## HfMg4O8Si (C2/m), under an applied pressure of 4 GPa
r²SCAN results
volume per atom: 10.4 Å^3/atom

## SbSe4V (P-6m2), biaxial ε_∥ = -2%, (0001) plane
PBE+D3(BJ) results
electronic DOS in a window of about ±0.2 eV centered on the Fermi energy: 0.453 states/eV per atom
DOS spin polarization near E_F: -28.42 %
largest on-site spin moment: 0.926 Bohr magnetons
strain-induced change in total energy: 7.719 meV per atom
half-trace of the in-plane stress tensor (compression negative): -2.494 GPa

## AlCuY (P-62m)
LDA results
electronic DOS in a window of about ±0.2 eV centered on the Fermi energy: 0.535 states/eV per atom

## cadmoselite (cadmium selenide)
LDA results
Voigt–Reuss–Hill shear modulus: 14.77 GPa
Hill-averaged Young's modulus: 40.99 GPa
C11: 81.31 GPa
C12: 54.21 GPa
C13: 45.73 GPa
experiment: shear modulus 15.3 GPa, Young's modulus 42 GPa, C11 74.1 GPa, C12 45.16 GPa (hexagonal, single crystal, 298 K), C13 39.3 GPa (at room temperature, on a single crystal)

## ordered Na2S0.5Se0.5 (Amm2)
r²SCAN+D3(BJ) results
ΔH_f: -1.23 eV/atom

## MnW (Cmm2)
GGA-PBEsol results
magnetic moment: 0.60 μ_B/atom

## B1 table salt
PBEsol+SOC results
ν_VRH: 0.254
isotropic aggregate V_P: 4.585 km/s
aggregate shear-wave velocity V_S: 2.632 km/s
θ_D from elastic constants: 310.6 K
experiment: Poisson's ratio 0.25 (298 K), longitudinal speed of sound 4.536 km/s (295 K, Voigt-Reuss-Hill average of measured elastic constants), transverse speed of sound 2.71 km/s (rock salt), Debye temperature 320 K (calorimetric, limit T to 0 K)

## Cd4Hg2SSe5 (P3m1), +1% uniaxial strain along [0001], other dimensions held
mBJ results
computed smallest valence-to-conduction band gap at the same k-point: 0.955 eV

## ordered CdSe0.5Te0.5 (P-4m2)
MACE-MPA-0 (machine-learned potential) results
remark: without LO-TO splitting
highest-frequency Γ mode without LO–TO splitting: 148 cm-1

## AsIn3PSb (Cm)
MS2 results
ΔH_f: -0.15 eV/atom

## In3La (Pm-3m)
RPBE results
volume per atom: 28.3 Å^3/atom

## Zn2SSe (P3m1), -3.6% biaxial strain in the (0001) plane
r²SCAN results
lattice constant a: 3.765 angstrom
cell parameter along the c axis: 26.15 angstrom
density ρ: 5.004 g/cm³
⟨d_NN⟩: 2.342 angstrom
min. Se–1NN distance: 2.383 angstrom
longest Se bond length in the first coordination shell: 2.438 angstrom

## ordered Cd0.5Zn0.5Se (P3m1)
PBE+D3 results
remark: without LO-TO splitting
highest-frequency Γ mode without LO–TO splitting: 214 cm-1

## CaGa2O6Zr (R32)
PBE0@PBE results
computed smallest valence-to-conduction band gap at the same k-point: 6.105 eV

## HfIn2MgO6 (P-3m1), +2.25% uniaxial strain parallel to [11-20]
GGA-PBEsol results
remark: doubtful
hole effective mass (harmonic mean over directions): 1.787 m₀

## Ta7Ti (P2/m)
LAK results
electronic DOS in a window of about ±0.2 eV centered on the Fermi energy: 1.341 states/eV per atom